First-principles data

[an optimally tuned hybrid] Be2PH [R-3m, rhombohedral]: computed electronic band gap = 2.70 eV
[r2SCAN] FrH [P6_3/mmc, hexagonal]: computed electronic band gap = 2.99 eV
[PBEsol] Ni2CoSi6 [C2/c, monoclinic]: computed electronic band gap = 0.00 eV
[DD-r²SCANH] MgS [P6_3mc, hexagonal]: computed electronic band gap = 5.69 eV
[HSE06] chalcopyrite ZnGeAs2 [I-42d]: computed electronic band gap = 1.02 eV [experimental value: band gap = 1.15 eV (chalcopyrite, at Γ)]
[r2SCAN] Mn4GeSi3 [Pm, monoclinic]: computed electronic band gap = 0.00 eV
[HSE06] Mo2Hg2O7 [P-1, triclinic]: computed electronic band gap = 3.05 eV
[HSE06] alpha-quartz SiO2 [P3221]: computed electronic band gap = 7.70 eV [experimental value: optical gap = 8.5 eV (the onset of absorption, not the exciton's peak, at 80 K, by optical absorption, on a single crystal)]
[HSE06] MgTeBr [P2/m, monoclinic]: computed electronic band gap = 1.05 eV
[HSE06] Mg5SiAs2 [R-3m, rhombohedral]: computed electronic band gap = 1.06 eV
[TASK] SrGdTiVO6 [P21]: computed electronic band gap = 0.00 eV
[HSE06] SnGaAg4CsAs4Se12 [I-4, tetragonal]: computed electronic band gap = 1.60 eV
[r²SCANh] ZrPbO3 [Amm2, orthorhombic]: computed electronic band gap = 3.73 eV
[HSE06] Cd2Se3S [Pm, monoclinic]: computed electronic band gap = 0.98 eV